Formula; Symmetry; lab value; Method; Remark; Formation energy [eV per atom]
tetragonal Al2Zr3; P42/mnm; formation enthalpy = -245 kJ/mol, or -0.5079 eV/atom (tetragonal Al2Zr3 type (tP20), 298 K, solution calorimetry in liquid Al); LDA; doubtful: it includes the strain energy of another functional's geometry; -0.4